PBEsol gives Cu4HfSc (space group P4/mmm, #123) a calculated VBM–CBM gap of 0.0 eV.

HSE06 gives Se4Tl3V (space group Pnma, #62) a calculated VBM–CBM gap of 2.2 eV.

r2SCAN gives Co16Lu5Zr3 (space group P-4m2, #115) a calculated VBM–CBM gap of 0.0 eV.

In experiments on BiI (C2/m), the band gap is 0.09 eV (ARPES). HSE06 predicts that beta-BiI has a calculated VBM–CBM gap of 1.1 eV.

r2SCAN predicts that HfN4TaTi2 (space group P-3m1, #164) (spin-unpolarized) has a calculated VBM–CBM gap of 0.0 eV.

r²SCANh gives CuOTl (space group Pnma, #62) a calculated VBM–CBM gap of 1.5 eV.

HSE06 predicts that InK11O16P4 (space group P1, #1) has a calculated VBM–CBM gap of 5.0 eV.

HSE06 gives BaF4Pd (space group Cmc21, #36) a calculated VBM–CBM gap of 3.8 eV.

HSE06 gives N2SnSr (space group R-3m, #166) a calculated VBM–CBM gap of 2.2 eV.

r²SCAN+rVV10 gives Cu3TaTe4 (space group P-43m) a calculated VBM–CBM gap of 1.2 eV.

r²SCAN+rVV10 gives KNaPd3PtSe6 (space group P3m1, #156) a calculated VBM–CBM gap of 1.2 eV.

HSE06 predicts that CsZnTh2SbTe4 (space group I4/mcm) has a calculated VBM–CBM gap of 0.0 eV.